r2SCAN gives Y₃Cu₄Si₄ [Immm] an elastic shear modulus of 82 GPa and a Young's modulus (Y) of 198 GPa.

r2SCAN gives ReCo2Pd2 [I4/mmm] a volume per atom of 13 A^3/atom.

r2SCAN gives Cs₂Tl₇F₉ [R3] an enthalpy of formation of -2.1 eV/atom.

G0W0 with the Bethe-Salpeter equation (from r2SCAN) gives RbKSe [F4̄3m] (remark: estimated for the indirect exciton, with the direct one at 3.51 eV) a calculated optical gap E_opt from G_0W_0 plus the Bethe-Salpeter equation of 3.30 eV.

r2SCAN+rVV10 gives VSeI [P21/m] a total magnetic moment per atom of 0.7 μ_B/atom.

PBE gives distorted rutile chromium difluoride a crystal density of 3.57 g cm⁻³, an E_compound − E_competing phases of 139 meV/atom and a crystal binding energy relative to isolated atoms of 4.36 eV/atom. As measured, it has a density of 3.79 g/cm³ (298 K) and a cohesive energy of 4.75 eV per atom (heats of formation).

r2SCAN predicts that Pd₂RhSe₆ [P3̄1m] has a volume per atom of 20 A^3/atom.

HSE06 predicts that AsI₂F₃ [I4̄] has a calculated VBM–CBM gap of 2.2 eV.

r2SCAN predicts that Ge₃O₄F₄ [P2/m] has a volume per atom of 11 A^3/atom.

HSE06 gives tin(II) chloride [Cm] a calculated VBM–CBM gap of 3.8 eV. In experiments on SnCl2 (Pnma), the band gap is 3.9 eV.

r2SCAN predicts that TmRuGa₃ [Pm3̄m] has an enthalpy of formation of -0.6 eV/atom.

r2SCAN+rVV10 predicts that GeAsTe [P3̄m1] has a crystal density of 5.93 g cm⁻³, an E_compound − E_competing phases of 22 meV/atom, a crystal binding energy relative to isolated atoms of 3.24 eV/atom and a DOS(E_F) of 0.05 per eV per atom.

r2SCAN gives SrRuSbO6 [P-31m] a calculated VBM–CBM gap of 1.2 eV.

r2SCAN+U gives KFeO2 [Pbca] an enthalpy of formation of -1.8 eV/atom. Experimentally, it has a formation enthalpy of -691 kJ/mol (298 K, thermochemical tables).

r2SCAN predicts that YNi2Ge2 [I4/mmm] has a total magnetic moment per atom of 0.0 μ_B/atom.

PBE gives cesium ferrate(VI) [P2₁/m] a volume per atom of 26 A^3/atom.

PBE predicts that MnAlSi [P4/nmm] has a volume per atom of 14 A^3/atom.

r2SCAN+rVV10 gives Cs2Ac3SbPo4 [R-3m] an enthalpy of formation of -1.5 eV/atom.

HSE06 predicts that RbPbF3 [R3c] has a calculated VBM–CBM gap of 5.2 eV.

r2SCAN+U predicts that Ni₉O₁₀ [C2/m] has an enthalpy of formation of -1.1 eV/atom.

r2SCAN predicts that PtTaS₂ [P6₃/mmc] has a volume per atom of 17 A^3/atom.

r2SCAN predicts that PaCoAs₂ [P4/nmm] has an enthalpy of formation of -0.8 eV/atom.

r2SCAN gives Mg2PdPtTe2 [P-4m2] a calculated VBM–CBM gap of 0.0 eV.

HSE06+D3 gives orthorhombic lead monoxide a total magnetic moment per atom of 0.0 μ_B/atom.

PBE predicts that RbIF₆ [R3̄m] has a calculated min. direct gap of 4.01 eV.

r2SCAN+U gives K₂CrO₃ [Cmcm] a crystal density of 2.75 g cm⁻³.

r2SCAN+rVV10 gives K2ZnI4 [P21] a bulk modulus B_0 of 12 GPa.

r2SCAN predicts that CsReF₅ [C2/m] has a volume per atom of 18 A^3/atom.

r2SCAN gives TlNi2SbTe2 [P63/mmc] (no spin) a crystal density of 8.28 g cm⁻³, a crystal binding energy relative to isolated atoms of 3.32 eV/atom and a DOS(E_F) of 0.616 per eV per atom.

r2SCAN+U predicts that Mg3MnO4 [R-3m] has a total magnetic moment per atom of 0.0 μ_B/atom.

HSE06 predicts that BaPb₂Cl₆ [P3̄m1] has a calculated min. direct gap of 5.08 eV.

r2SCAN predicts that NiMnSbO₆ [Cmmm] has a maximum local moment m_max of 2.57 μB, a magnetisation μ_0M of 0.51 T, an absolute spin polarisation at the Fermi level of 100 % and an energy of the lowest non-ferromagnetic order relative to the ferromagnetic state of 8 meV per magnetic atom.